Computed values

Q: What does HSEsol give for scandium gallium aluminum nitride (ScGaAl₂N₄) (space group Cmmm) (external pressure of 12 GPa)?
A: The theoretical smallest valence-to-conduction band gap at the same k-point is 3.496 eV.

Task: estimate the GW (G0W0@HSE06) result for NbFeSb (space group F-43m).
Answer: theoretical smallest valence-to-conduction band gap at the same k-point 0.883 eV

Q: What does RS-DDH give for Na2TiCl6 (space group P-3m1)?
A: The theoretical smallest valence-to-conduction band gap at the same k-point is 4.657 eV.

Q: What does evGW0@r2SCAN give for In2Si2O7 (space group C2/m) (-2.4% uniaxial strain along [010])?
A: The theoretical smallest valence-to-conduction band gap at the same k-point is 5.758 eV.

Task: estimate the PBEsol+D3 result for KSe (space group P-6m2).
Answer: theoretical smallest valence-to-conduction band gap at the same k-point 0.978 eV

Task: estimate the HSE06 result for Hg₂Cd₅S₆Se (space group Imm2) (+2% [100] uniaxial strain, lateral dimensions fixed).
Answer: theoretical smallest valence-to-conduction band gap at the same k-point 1.196 eV, strain energy 2.845 meV atom⁻¹ and uniaxial stress (tension positive) 1.732 GPa

Task: estimate the N12-SX result for Sn4SeTe3 (space group P4/mmm) (on the lattice of Pb4SeTe3).
Answer: theoretical smallest valence-to-conduction band gap at the same k-point 0.153 eV

In experiments on NaBiS2 (alloy, Fm-3m), the band gap is 1.4 eV (nanostructure, optical absorption).
Q: What does HSE06 give for sodium bismuth sulfide (NaBiS₂) (space group Pm)?
A: The theoretical smallest valence-to-conduction band gap at the same k-point is 0.665 eV.

Task: estimate the r²SCAN result for GaAl3AsP3 (space group P3m1).
Answer: theoretical smallest valence-to-conduction band gap at the same k-point 2.004 eV

Q: What does DD-r2SCANH give for LiSrBi intermetallic (space group P4/nmm)?
A: The theoretical smallest valence-to-conduction band gap at the same k-point is 1.359 eV.

Task: estimate the DD-r2SCANH+SOC result for copper cadmium aluminum selenide (CuCdAlSe₃) (space group Cm) (fixed CuCdAlS₃ cell).
Answer: theoretical smallest valence-to-conduction band gap at the same k-point 2.182 eV

As measured, Ga2O3 (R-3c) has a smallest direct gap of 5.3 eV (α (corundum)).
Q: What does LDA give for corundum-type Ga₂O₃?
A: The theoretical smallest valence-to-conduction band gap at the same k-point is 3.070 eV.

Q: What does DSH give for calcium bismuth oxide (CaBi₂O₆) (space group P-31m)?
A: The theoretical smallest valence-to-conduction band gap at the same k-point is 4.288 eV.

Task: estimate the r2SCAN+rVV10 result for B3As2Sb (space group Imm2) (-2.4% biaxial strain in the (010) plane).
Answer: theoretical smallest valence-to-conduction band gap at the same k-point 1.124 eV

Task: estimate the AM05 result for calcium tin sulfide (CaSn₂S₃) (space group I4/mmm) (remark: doubtful).
Answer: theoretical smallest valence-to-conduction band gap at the same k-point 0.228 eV

Q: What does TASK give for TiP₂O₆F₂ (space group P-3m1) (-0.75% (0001) biaxial strain)?
A: The theoretical smallest valence-to-conduction band gap at the same k-point is 3.454 eV.